## CsOH (R3m)
HSE results
calculated electronic band gap: 4.9 eV

## stibiotantalite (TaSbO₄)
r²SCAN results
calculated electronic band gap: 3.4 eV
lab value: band gap = 3.7 eV (powder, diffuse reflectance)

## CsLuCdTe₂Se (Cmcm)
r²SCAN+rVV10 with independent particles and r²SCAN+rVV10's gap results
high-frequency dielectric constant ε∞ in the independent-particle approximation: 6.57
polarization anisotropy of the absorption onset: 0.58 eV

## CaMg₂P₂ (P3̄m1)
HSE results
total magnetic moment per atom: 0.0 μB per atom